According to DFT-PBEsol, NiCu₂ (space group C2/m) (on the lattice of PtCu2) (remark: doubtful: the average over energy may be far from the value at the Fermi level itself, and can even change the other way) has a N(E) within ~0.2 eV of E_F of 0.933 states/eV per atom.
According to vdW-DF-cx, CaPbC₄N₄S₄ (space group C2) has a calculated direct band gap of 2.910 eV.
According to DFT-PBEsol, Fe (space group Fm3̄m) (at 5 GPa) (remark: doubtful) has a cell volume per atom of 10 Å³/atom. As measured, Fe (Fm-3m) at ambient pressure has a volume of 11.58 Å³/atom (diffraction).
According to DFT-r2SCAN, Tl2H2I3Br (space group Fmm2) (-0.5% biaxial strain in the (001) plane) has a cell volume per atom of 33 Å³/atom.